MgZrBi in P4/nmm, tetragonal by r2SCAN+rVV10 → formation energy -0.2 eV/atom
YBiO3 in P4/nmm, tetragonal by r2SCAN meta-GGA → calculated VBM–CBM gap 0.4 eV; vs lab value: YBiO3 (defective fluorite-type cubic, Fm-3m): smallest direct gap = 3.6 eV (film, spectroscopic ellipsometry and optical transmission)
Al12O17 in Cmcm, orthorhombic by r2SCAN+rVV10 → density ρ 3.22 g/cm³, energy above the lowest-energy combination of other phases 128 meV/atom, E_coh 6.38 eV/atom
ZrTiO4 (zirconium titanate) in I-4m2, tetragonal by HSE06 hybrid DFT → calculated VBM–CBM gap 3.7 eV; vs lab value: ZrTiO4 (alloy, Pbcn): band gap = 3.65 eV (diffuse reflectance at room temperature)
Ba2RhPd in P-3m1, trigonal, (10-12) slab by r2SCAN meta-GGA → work function Φ 2.5 eV
Bi12MnO20 in I222, orthorhombic by r2SCAN meta-GGA (remark: the magnetic order is undecided) → net spin moment 0.1 μ_B/atom
Ca6Nb34C39 in I4/m by r2SCAN meta-GGA → formation energy -0.5 eV/atom
Co2Sn3Te3 in R-3, rhombohedral by r2SCAN+rVV10 → density ρ 7.57 g/cm³, energy above the lowest-energy combination of other phases -27 meV/atom, E_coh 3.73 eV/atom; vs lab value: CoSn1.5Te1.5 (alloy, trigonal, R-3): density = 7.5 g/cm³ (calculated from X-ray cell)
CaNi4Zn8 in I4/mmm, tetragonal by r2SCAN meta-GGA → volume per atom 14 Å³/atom
Sr2CaF6 in I4/mmm by r2SCAN meta-GGA → B_0 79 GPa
K2CuGaAs2 in P42/m, tetragonal by r2SCAN meta-GGA → ε_elec from r2SCAN 7.00
TaSbO5 in P2/c by HSE06 hybrid DFT → formation energy -2.1 eV/atom
MnPdTeO6 in P-31c, trigonal by HSE06 (on a learned potential's structures, which DFT didn't relax again where its forces were small, with any size correction from that potential's own relaxations, and in HSE06's lattice) → HSE06-calculated migration energy E_m of Cu_i along the easiest route 0.14 eV
SnGe25Si14 in P-4, tetragonal, (211) slab by r2SCAN meta-GGA (remark: may be polar) → γ_surf 1.4 J m⁻²
AuScO2 in P63/mmc, hexagonal by HSE06 hybrid DFT → calculated minimum direct band gap 3.01 eV, calculated E_g^SOC 2.75 eV
Ni7Pt2B8 in C2/m by r2SCAN meta-GGA → volume per atom 9 Å³/atom